{"compound": "antiperovskite MgCNi3", "method": "PBE", "compression modulus [GPa]": 179, "measured": "bulk modulus = 156.9 GPa (powder, synchrotron XRD in a diamond anvil cell to 32 GPa)"}
{"compound": "Zn2SSe", "space_group": "P-4m2", "method": "Stillinger-Weber (force field)", "compression modulus [GPa]": 84}
{"compound": "Bi2SSeTe", "space_group": "R3m, #160", "method": "PET-MAD-S 1.6+D3(BJ) (machine-learned potential)", "compression modulus [GPa]": 36}
{"compound": "AlSc2N3", "space_group": "P-3m1, #164", "method": "MACE-MPA-0 (machine-learned potential)", "compression modulus [GPa]": 214}
{"compound": "Fe2PtNi", "space_group": "I4/mmm, #139", "method": "EAM (force field)", "compression modulus [GPa]": 173}
{"compound": "Ag2TaNbO6", "space_group": "R3, #146", "method": "SevenNet-l3i5 (machine-learned potential)", "compression modulus [GPa]": 128}
{"compound": "Ag3SbTe4", "space_group": "Pm-3m", "method": "PET-OMat-S (machine-learned potential)", "compression modulus [GPa]": 56}
{"compound": "ScLu2AlO6", "space_group": "R3, #146", "method": "SevenNet-l3i5 (machine-learned potential)", "compression modulus [GPa]": 170}
{"compound": "CrTi2ZrN4", "space_group": "P2/m", "method": "PET-OMat-S (machine-learned potential)", "compression modulus [GPa]": 250}
{"compound": "LuSi2NbO8", "space_group": "I-4m2", "method": "PBE", "compression modulus [GPa]": 197}
{"compound": "GaAlAsSb", "space_group": "Pmm2", "method": "PBEsol", "compression modulus [GPa]": 59}
{"compound": "La2ScAlO6", "space_group": "R-3", "method": "SevenNet-0 (machine-learned potential)", "compression modulus [GPa]": 158}
{"compound": "Bi3SbSe3Te3", "space_group": "R3m", "method": "PET-MAD-S 1.6+D3(BJ) (machine-learned potential)", "compression modulus [GPa]": 33}
{"compound": "GaBP2", "space_group": "P-4m2", "method": "PBE", "compression modulus [GPa]": 109}
{"compound": "SnAs (tin monoarsenide)", "space_group": "Fm-3m, #225", "system": "on the lattice of SnSb", "method": "LDA", "compression modulus [GPa]": 28}
{"compound": "Cs2MoNaF6", "space_group": "Fm-3m, #225", "method": "PBE", "compression modulus [GPa]": 34}
{"compound": "ZrSiC2", "space_group": "P3m1, #156", "method": "PET-OMAD-S (machine-learned potential)", "compression modulus [GPa]": 162}
{"compound": "PbMnSe2", "space_group": "I4_1/amd, #141", "method": "SevenNet-0 (machine-learned potential)", "compression modulus [GPa]": 67}
{"compound": "Hf3CN", "space_group": "R3m", "method": "PET-OMAD-S (machine-learned potential)", "compression modulus [GPa]": 177}
{"compound": "CdHgSe2", "space_group": "Cm, #8", "method": "PBEsol", "compression modulus [GPa]": 52}
{"compound": "YGaN2", "space_group": "P4/mmm, #123", "method": "SevenNet-0 (machine-learned potential)", "compression modulus [GPa]": 197}
{"compound": "Fe6Co5Pd", "space_group": "Pmmm", "method": "SevenNet-l3i5 (machine-learned potential)", "compression modulus [GPa]": 204}
{"compound": "face-centered cubic gold", "method": "PBEsol", "compression modulus [GPa]": 176, "measured": "bulk modulus = 167 GPa"}
{"compound": "RbLiTaNbO6", "space_group": "R3", "system": "on the lattice of KLiTaNbO6", "method": "PBEsol", "compression modulus [GPa]": 74}